At the PET-MAD-S 1.6 (machine-learned potential) level, WSi3C4 (P3m1, #156) shows a compression modulus of 224 GPa.
According to SevenNet-0+D3(BJ) (machine-learned potential), Bi4O4Cl3Br (Amm2) has a compression modulus of 47 GPa.
At the PET-MAD-S 1.6 (machine-learned potential) level, Cu2ZnSnS4 (I-42m) shows a compression modulus of 73 GPa. Experiment gives Cu2ZnSnS4 (ordered kesterite, I-4) a bulk modulus of 74 GPa (300 K, high-pressure powder XRD).
At the DFT (PBEsol) level, RhTe (P63mc) shows a compression modulus of 70 GPa.
At the DFT-LDA level, B1 strontium monotelluride shows a compression modulus of 39 GPa. As measured, SrTe (Fm-3m) has a bulk modulus of 40 GPa.
At the PET-OMat-S (machine-learned potential) level, the Sc-Ir-Pt-Ga compound Sc4IrPtGa2 (R-3m, #166) shows a compression modulus of 111 GPa.
At the GFN1-xTB (tight binding) level, ZrSi4C5 (I-4, #82) shows a compression modulus of 185 GPa.
According to PET-OMat-S (machine-learned potential), Ni2PI (P-6m2, #187) has a compression modulus of 89 GPa.
At the RPBE level, B2 CdSc shows a compression modulus of 64 GPa.
At the DFT-LDA level, Al2S3 (P-3m1) shows a compression modulus of 46 GPa.
According to PET-OMat-S (machine-learned potential), scandium gallium nitride (Sc4GaN5) (C2/m, #12) has a compression modulus of 192 GPa.
According to MACE-MPA-0 (machine-learned potential), HgCuTa2O6 (R32) has a compression modulus of 135 GPa.
According to MACE-MPA-0 (machine-learned potential), MgZnSe2 (P3m1) has a compression modulus of 51 GPa.
According to DFT (r2SCAN), yttrium indate (R32, #155) has a compression modulus of 161 GPa.
According to MACE-MPA-0 (machine-learned potential), CoPdSi2 (P21/m) has a compression modulus of 164 GPa.
According to PET-OMAD-S (machine-learned potential), the Ru-Ga compound RuGa (Pm-3m, #221) (on the lattice of RuSi) has a compression modulus of 308 GPa.
At the DFT (r2SCAN) level, Fe (Fm-3m) (remark: doubtful) shows a compression modulus of 319 GPa. When Fe (bcc, Im-3m) is measured, the bulk modulus is 160 GPa.
According to DFT (PBE), rock-salt titanium(IV) carbide has a compression modulus of 254 GPa. In experiments on TiC (Fm-3m), the bulk modulus is 242 GPa (cubic, polycrystal, 293 K).
According to CHGNet 0.3.0 (machine-learned potential), fcc titanium has a compression modulus of 83 GPa. In the lab, Ti (α, P63/mmc) shows a bulk modulus of 108.4 GPa.
At the PET-OMat-S (machine-learned potential) level, GePb2 (P-3m1, #164) shows a compression modulus of 31 GPa.
At the PET-OMAD-S (machine-learned potential) level, hafnium titanium nitride (Hf3Ti5N8) (Pmmm, #47) shows a compression modulus of 260 GPa.
At the PBE+D3(BJ) level, Cd2SSe (R3m, #160) shows a compression modulus of 54 GPa.
According to PBE+D3, magnesium monoxide has a compression modulus of 160 GPa. When it is measured, the bulk modulus is 167 GPa (room temperature or extrapolated to static limit).
According to MACE-MPA-0 (machine-learned potential), gold gallium tin antimonide (Au2GaSn2Sb) (P-4m2, #115) has a compression modulus of 67 GPa.